DFT results

compound	symmetry	measured	theory	volume [Å³ per atom]
rubidium polyphosphate	P21/c, no. 14	volume = 16.50 Å³/atom (diffraction)	HSE06	17.1
IrNiO4	P2/c	-	PET-OMat-S (machine-learned potential)	10.7
Zn3Hg2SeTe4	R3m, no. 160	-	Stillinger-Weber (force field)	29.3
AlScYN3	Cm, no. 8	-	PBEsol	11.5